Simulation summary

According to GGA-PBE, cubic AlCo4Ti [F-43m] has a formation enthalpy of -0.30 eV per atom.

According to GGA-PBE, Fe7Co4Ni3 [Pm] (+2.25% shear strain between [001] and [010]) has a D(E) averaged from about 0.4 eV below to about 0.4 eV above E_F of 1.013 states/eV per atom, a spin polarization near the Fermi level of -44.37 % and a largest single-site spin moment (m_max) of 2.619 μB.

According to MACE-MPA-0 (machine-learned potential), orthorhombic Cl4Fe3Ga3N4 [Imm2] has a polycrystalline shear modulus in the Voigt-Reuss-Hill approximation of 21.37 GPa, a Young's modulus (Voigt–Reuss–Hill average) of 58.91 GPa, an isotropic Poisson ratio (VRH) of 0.379, a polycrystalline longitudinal sound velocity of 4.933 km s⁻¹, a S-wave velocity of the polycrystalline material of 2.180 km s⁻¹ and a θ_D^el of 296.0 K.

At the GGA-PBEsol level, hexagonal BiClMn2 [P-6m2] (remark: doubtful: the gap is so narrow that the bands may be crossed or inverted) shows a calculated lowest direct band-gap energy E_dir of 0.225 eV.

According to GFN1-xTB (tight binding), SnSi15 [Amm2] has a calculated lowest direct band-gap energy E_dir of 0.458 eV.

At the SevenNet-l3i5 (machine-learned potential) level, SrAl2HfO6 [R32] shows a volume of 10.4 Å3/atom.

According to PET-OMat-S (machine-learned potential), MoGe [P213] (remark: without LO-TO splitting) has a highest Γ-point phonon frequency of 297 cm-1.

At the optB88-vdW level, orthorhombic SnS (tin monosulfide) [Imm2] (-2.4% biaxial strain in the (010) plane) shows a volume of 24.6 Å3/atom. In the lab, unstrained SnS (Pnma) shows a volume of 24.31 Å³/atom (diffraction).

At the HSE level, cubic antiperovskite Ca3OSn shows a calculated band gap E_g of 0.45 eV.

At the PET-OMat-S (machine-learned potential) level, rhombohedral AlAsBN [R3m] shows a formation enthalpy of -0.57 eV per atom.

According to GFN1-xTB (tight binding), tetragonal ordered InP0.5As0.5 [P-4m2] has a volume of 27.2 Å3/atom.

At the MACE-MPA-0+D3(BJ) (machine-learned potential) level, rhombohedral Al5N6Sc [R32] (remark: without LO-TO splitting) shows a highest Γ-point phonon frequency of 754 cm-1.

At the LDA level, hexagonal ordered W0.5Mo0.5Te2 [P-6m2] (-1.5% biaxial strain in the (0001) plane, other dimensions held) shows a strain energy of 6.447 meV/atom and an average of the two in-plane principal stresses (tension taken as positive) of -2.859 GPa.

According to SCAN, hexagonal FeMoSn [P63/mmc] (-3% biaxial strain in the (0001) plane, other dimensions held) has a magnetic moment of 0.00 μB per atom.

At the GGA-PBE level, hexagonal NbC (niobium carbide) [P63/mmc] (remark: without LO-TO splitting) shows a highest Γ-point phonon frequency of 591 cm-1.

According to PW91, tetragonal O5SbTa [I4mm] (remark: doubtful) has a direction-averaged hole mass m_h (harmonic mean) of 1.478 m_e.

At the GGA-PBEsol level, CaCu5-type Co5Y (-0.5% biaxial strain in the (0001) plane) shows a volume of 13.0 Å3/atom. Experimentally, unstrained Co5Y (P6/mmm) has a volume of 14.02 Å³/atom (diffraction).

According to GGA-PBEsol, rhombohedral HfN5Nb2Zr2 [R3m] has a formation enthalpy of -1.68 eV per atom.

At the PBEsol+D3(BJ) level, InAlPAs [Pmm2] (on the lattice of InGaPAs) shows a calculated band gap E_g of 1.03 eV.

According to GGA-PBEsol, zinc-blende SnC [F-43m] has a direction-averaged hole mass m_h (harmonic mean) of 0.174 m_e, a polycrystalline shear modulus in the Voigt-Reuss-Hill approximation of 87.80 GPa, a Young's modulus (Voigt–Reuss–Hill average) of 216.2 GPa, a second-order elastic constant C11 of 209.2 GPa and a second-order elastic constant C12 of 96.73 GPa.

At the GGA-PBEsol level, monoclinic ordered Hf0.5Zr0.5GeS4 [P2] (remark: doubtful: it relaxed to a cell whose proportions differ from the given one's by over 8%) shows an effective mass of electrons of 0.40 m_e.

According to LDA, trigonal In2NP [P-3m1] has a D(E) averaged from about 0.2 eV below to about 0.2 eV above E_F of 0.384 states/eV per atom and a mean carrier speed at the Fermi energy of 7.186 10⁵ m/s.

At the HSE06@PBE level, orthorhombic BaCl2 (barium chloride) [Pnma] (-3.6% biaxial strain in the (001) plane) shows a calculated band gap E_g of 6.01 eV.

At the LDA level, trigonal HgS2SeZn2 [P3m1] shows a volume of 21.3 Å3/atom.